formula & space group & functional & remark & result & measured \\
\hline
Pb2Hg3Te5 & I-4m2 & SevenNet-l3i5 (machine-learned potential) & without LO-TO splitting & highest phonon wavenumber at q = 0 (without LO–TO splitting) 113 cm^-1 & - \\
Ta$_2$Mo$_2$CN$_3$ & Pm, No. 6 & MACE-MPA-0 (machine-learned potential) & - & cell volume per atom 10.6 A^3/atom & - \\
B8 MgTe & - & TASK & - & calculated minimum vertical band gap 4.264 eV & MgTe (F-43m): band gap 3.6 eV \\
rubidium silver titanium fluoride (RbAgTiF$_6$) & P312, No. 149 & DFT-PBEsol & - & G$_{Hill}$ 7.11 GPa; Young's modulus (Voigt–Reuss–Hill average) 19.27 GPa; second-order elastic constant C$_{11}$ 45.23 GPa; second-order elastic constant C$_{12}$ 33.94 GPa; second-order elastic constant C$_{13}$ 13.95 GPa & - \\